HfSe2SnTe2 (space group Pm), ultrathin sheet, 2 layers thick by PBE+D3(BJ) (remark: doubtful) -> work function φ 5.02 eV
B1 HfN, (001) face, 9.1 Å slab by WC (remark: doubtful: it includes the strain energy of another functional's geometry) -> surface formation energy 1.77 J m⁻²
N5Sc4Y (space group R-3m), carbon substituting for nitrogen (site 3 of 3), 6.67% C doping by GGA-PBEsol (remark: doubtful) -> net spin magnetisation per cell 0.162 μB, maximum local spin moment 0.032 μB
antiferrodistortive O3SrTi, (100) face, 11.1 Å slab by HSE03 -> EA 3.29 eV; vs expt.: O3SrTi (Pm-3m): electron affinity 3.9 eV
As2W (space group C2/m), (100) face, 12.0 Å slab by r²SCAN -> calculated bandgap energy 0.00 eV
SSb2SeTe (space group P2_1/m), ultrathin sheet, 2 layers thick by MACE-MPA-0+D3(BJ) (machine-learned potential) -> cleavage energy 0.39 J m⁻²
Ga2STe, ultrathin sheet by r²SCAN (remark: doubtful) -> EA 4.22 eV
ZrTiSiGe (space group P21/m), (010) surface, 5.6 Å film by GGA-PBE (remark: doubtful: it includes the strain energy of another functional's geometry) -> surface formation energy 1.57 J m⁻²
Pd2Si2Th, (100) surface slab, thickness ≈ 10 Å, Fe substituted for the outermost Pd by r²SCAN -> work function φ 4.28 eV
diamond cubic Si (space group Fd-3m) by WC -> atomic volume 20.4 Å³/atom; vs expt.: volume 20.02 Å³/atom (diffraction)
Au2Y3, (100) surface slab, thickness ≈ 8 Å, Pt substituted for the outermost Au by GGA-PBE -> density of states within about 0.2 eV of the Fermi energy 1.067 states/eV per atom
AsBBiIn (space group R3m), (11-20) face, 6.2 Å slab by r²SCAN (remark: doubtful: it includes the strain energy of another functional's geometry) -> surface formation energy 0.53 J m⁻²
Cd2Mg2SeTe3 (space group Cm) by DFT-LDA -> calculated widest DOS gap near the Fermi level E_F 1.119 eV, calculated electronic gap between occupied and empty levels 1.119 eV
I2Pb (space group P4_2/mnm), (001) face, 11.8 Å slab by GGA-PBEsol -> VBM depth below vacuum 5.86 eV
O2Si, (001) surface slab, thickness ≈ 9 Å, Te substituted for the outermost O by SCAN -> calculated bandgap energy 1.85 eV
Cu3Au-type Pt3Zn, (111) face, 8.9 Å slab by r²SCAN -> work function φ 5.19 eV